{"formula": "tetragonal As₂PbSi", "sg": "I4̄2d", "xc": "AM05", "average volume per atom [A^3/atom]": 24.3}
{"formula": "MgGa3", "sg": "Pm-3m", "xc": "r2SCAN", "average volume per atom [A^3/atom]": 17.8}
{"formula": "AuAg", "sg": "P4/nmm", "xc": "SCAN+rVV10", "average volume per atom [A^3/atom]": 17.0}
{"formula": "monoclinic C₄H₁₂Br₄CuN₂", "sg": "C2/c", "xc": "r2SCAN+D4", "average volume per atom [A^3/atom]": 12.2}
{"formula": "triclinic C₁₄H₁₄Cl₂N₂OZn", "sg": "P1̄", "case": "at 1 gigapascals", "xc": "rVV10", "remark": "doubtful: the cell isn't fully relaxed", "average volume per atom [A^3/atom]": 9.9, "experiment": "C14H14Cl2N2OZn (P-1) at ambient pressure: volume = 11.29 Å³/atom (293 K, diffraction)"}
{"formula": "Ga2SeS", "sg": "P2/m", "xc": "MACE-MPA-0+D3(BJ) (machine-learned potential)", "average volume per atom [A^3/atom]": 23.5}
{"formula": "tetragonal Al₂CoCu₄", "sg": "I4mm", "xc": "PBEsol", "average volume per atom [A^3/atom]": 12.3}
{"formula": "monoclinic Br", "sg": "C2/m", "xc": "vdW-DF3-opt1", "average volume per atom [A^3/atom]": 30.7, "experiment": "Br (Cmce): volume = 32.99 Å³/atom (170 K, diffraction)"}
{"formula": "tetragonal CdHg₄Se₅", "sg": "I4̄", "case": "-4.5% (001) biaxial strain", "xc": "N12", "average volume per atom [A^3/atom]": 28.4}
{"formula": "monoclinic Hf₂Si₄TiZr", "sg": "Pm", "case": "uniaxial strain ∥ [100]: -1.5%", "xc": "SevenNet-0 (machine-learned potential)", "average volume per atom [A^3/atom]": 16.7}
{"formula": "PbPd6Bi", "sg": "Cmmm", "case": "P4/mmm order", "xc": "MACE-MPA-0 (machine-learned potential)", "average volume per atom [A^3/atom]": 17.7}
{"formula": "SrPdAs2O6", "sg": "R3m", "xc": "PBEsol", "average volume per atom [A^3/atom]": 16.5}
{"formula": "orthorhombic BiEu₂Sb₂", "sg": "Immm", "case": "at 2 gigapascals", "xc": "MACE-MPA-0 (machine-learned potential)", "average volume per atom [A^3/atom]": 30.7}
{"formula": "tetragonal HfNbS₆Sr₂", "sg": "P4/mmm", "xc": "MACE-MPA-0 (machine-learned potential)", "average volume per atom [A^3/atom]": 24.0}
{"formula": "orthorhombic Mg₄Pt₂SrY", "sg": "Amm2", "case": "uniaxial strain ∥ [100]: -2%", "xc": "HSE03", "average volume per atom [A^3/atom]": 23.0}
{"formula": "In3B2SbAs4", "sg": "Imm2", "case": "-2.4% uniaxial strain along [100]", "xc": "PBEsol", "average volume per atom [A^3/atom]": 22.4}
{"formula": "tetragonal BiCaSbZn", "sg": "I4/mmm", "case": "-0.5% (100) biaxial strain", "xc": "PET-MAD-S 1.6 (machine-learned potential)", "average volume per atom [A^3/atom]": 26.8}
{"formula": "rhombohedral Al₂BiGa₃P₄", "sg": "R3m", "xc": "GFN1-xTB (tight binding)", "average volume per atom [A^3/atom]": 24.5}
{"formula": "cubic GeMn", "sg": "Pm3̄m", "xc": "SCAN", "average volume per atom [A^3/atom]": 15.5}
{"formula": "tetragonal Nb₅V₂", "sg": "I4/mmm", "case": "-3.6% (001) biaxial strain", "xc": "r2SCAN", "average volume per atom [A^3/atom]": 16.2}
{"formula": "trigonal O₂SbTi₃", "sg": "P3̄m1", "xc": "PET-OMat-S (machine-learned potential)", "average volume per atom [A^3/atom]": 13.1}
{"formula": "orthorhombic MnMoNb₆", "sg": "Pmmm", "xc": "MACE-MPA-0 (machine-learned potential)", "average volume per atom [A^3/atom]": 17.0}
{"formula": "GeSn3S7Se", "sg": "R3m", "xc": "PBEsol", "average volume per atom [A^3/atom]": 22.6}
{"formula": "triclinic C₅H₅N₃O", "sg": "P1̄", "xc": "rVV10", "average volume per atom [A^3/atom]": 9.3, "experiment": "volume = 9.62 Å³/atom (122 K, diffraction)"}
{"formula": "orthorhombic BrClI₂N₄Zr₄", "sg": "Fmm2", "xc": "r2SCAN+D3(BJ)", "average volume per atom [A^3/atom]": 22.5}
{"formula": "rhombohedral Br₆Cu₂Te", "sg": "R3̄", "xc": "vdW-DF-cx", "average volume per atom [A^3/atom]": 26.4}
{"formula": "trigonal C₃SiTaV₅", "sg": "P3m1", "xc": "PET-OMat-S (machine-learned potential)", "average volume per atom [A^3/atom]": 12.1}
{"formula": "rhombohedral In₂LuMgPd₄", "sg": "R3̄m", "case": "uniaxial strain ∥ [0001]: +0.75%", "xc": "r2SCAN", "average volume per atom [A^3/atom]": 17.7}
{"formula": "tetragonal Mo", "sg": "I4/mmm", "xc": "PBEsol", "average volume per atom [A^3/atom]": 15.7, "experiment": "Mo (Im-3m): volume = 15.59 Å³/atom (diffraction)"}
{"formula": "tetragonal CuSb₂Sn", "sg": "I4̄2d", "xc": "r2SCAN", "average volume per atom [A^3/atom]": 29.5}
{"formula": "orthorhombic Co₃NiRu", "sg": "Imm2", "xc": "PBEsol", "average volume per atom [A^3/atom]": 11.0}
{"formula": "trigonal Cs₂Li₄O₆U", "sg": "P3̄m1", "xc": "GAM", "average volume per atom [A^3/atom]": 15.7}